Simulation summary

FeIn2SiSe6 in C2 by r2SCAN+rVV10 -> maximum magnetic moment on an individual atom 3.33 μ_B, saturation magnetic polarisation J$_{s}$ 0.00 T, lowest energy among non-FM spin configurations, referenced to FM -12 meV per magnetic atom
orthorhombic CaPbO$_{3}$ by DFT-r2SCAN -> formation energy from the elements -1.94 eV/atom
YMgScZrO$_{6}$ in No. 146 by DFT-r2SCAN -> ρ 4.68 g/cm3, decomposition energy (negative if stable) 65 meV/atom, atomization energy per atom 6.86 eV/atom
NiGaS2 in P-3m1 by rev-vdW-DF2 -> ρ 4.37 g/cm3, decomposition energy (negative if stable) 75 meV/atom, density of states at the Fermi energy 0.54 per eV per atom
La$_{2}$Sn$_{2}$O$_{5}$ in No. 62 by r2SCAN+rVV10 -> average volume per atom 17.2 Å^3/atom
FePd2Se2 in Ibam by DFT-PBEsol -> ρ 9.24 g/cm3, decomposition energy (negative if stable) -17 meV/atom, density of states at the Fermi energy 0.31 per eV per atom
B2 NiAl in No. 221, (110)-oriented surface, without spin polarization by DFT-r2SCAN -> work function 4.84 eV [expt.: work function = 4.81 eV (CsCl structure (B2), (110) face, photoemission low-energy cutoff)]
tavorite V(PO$_{4}$)F by DFT-HSE06 -> calculated band-gap energy 2.84 eV